CdSn2I6 (space group C2/m, #12), ε_[100] = -1%, uniaxial | r2SCAN+rVV10 | calculated minimum vertical band gap: 2.153 eV
Cd2ZnSe2Te (space group I-4m2, #119) | DFT-HSE06 | calculated minimum vertical band gap: 1.426 eV | harmonic mean of the directional hole effective masses: 0.262 m0
Ca2LaTaO6 (space group C2/m, #12) | mBJ | calculated minimum vertical band gap: 4.865 eV
LiAlSe2 (space group P-3m1, #164) | SCAN+rVV10 | calculated minimum vertical band gap: 3.043 eV; vs experimental value: LiAlSe2 (Pna21): band gap 3.6 eV (powder, optical band gap)